How well do first-principles methods describe C3H3F3LiNO3S (P21/c)?

Volume. Calculations give 11.68 Å³/atom with r²SCAN+rVV10. Measurements give 12.71 Å³/atom (173 K, diffraction).